Ba2FN in R-3m, at 6 GPa | r2SCAN | lattice constant a 3.895 Å | lattice constant c 19.10 Å | density 6.108 g/cm³ | mean distance to the nearest neighbour 2.725 Å | shortest distance from F to its first shell of neighbours 2.819 Å | longest distance from F to its first shell of neighbours 2.819 Å
YAu5 in P4/mmm | PBEsol | resistivity times mean free path, ρλ (in the basal plane) 13.32 10⁻¹⁶ Ω m² | resistivity times mean free path, ρλ (along c) 13.25 10⁻¹⁶ Ω m² | Poisson's ratio (Hill average) 0.393 | longitudinal speed of sound in a polycrystal 3.319 km/s | transverse speed of sound in a polycrystal 1.391 km/s | elastic Debye temperature 176.3 K
L12 Pd3Ti in Pm-3m | MS1 | volume 14.6 Å³ per atom; vs expt.: volume = 13.94 Å³/atom (diffraction)
AlC4Hf2Ti in Pmmm | PBEsol+DMFT | largest lasting moment of a d shell in the paramagnet 0.044 μB | largest instantaneous moment of a d shell 1.467 μB | mass enhancement of the quasiparticles 1.006
MgO6Sc2Si in R-3 | HSE06 (remark: doubtful) | hole mass (harmonic mean over directions) 1.053 m_e
Ga2PSb in R3m, +1.2% biaxial strain in the (0001) plane | MACE-MPA-0 (machine-learned potential) (remark: without LO-TO splitting) | highest zone-center phonon 349 cm⁻¹
AlB2-type ZrB2 in P6/mmm, -0.8% uniaxial strain along [1-100] | SCAN+rVV10 | volume 10.2 Å³ per atom; vs expt.: unstrained ZrB2 (P6/mmm): volume = 10.18 Å³/atom (diffraction)
RhNiSi4 in R-3m | PET-OMat-S (machine-learned potential) | shear modulus (Hill average) 29.36 GPa | Young's modulus (Hill average) 82.77 GPa | elastic constant C11 190.8 GPa | elastic constant C12 121.5 GPa | elastic constant C13 140.7 GPa | elastic constant C33 188.8 GPa
Mg3BN3 in P4/mmm, +2% biaxial strain in the (001) plane, other dimensions held | r2SCAN | calculated smallest direct gap 0.738 eV
CGeSi2 in Pmm2, -2.25% uniaxial strain along [010] | GFN1-xTB (tight binding) | calculated band gap 0.00 eV
Mg3PbSe4 in Pmmm | HSE06 | electron effective mass 0.29 electron masses
HfPdZn2 in F-43m | PET-OMat-S (machine-learned potential) | shear modulus (Hill average) 26.13 GPa | Young's modulus (Hill average) 73.32 GPa | elastic constant C11 136.6 GPa | elastic constant C12 120.5 GPa | elastic constant C44 54.45 GPa | Poisson's ratio (Hill average) 0.403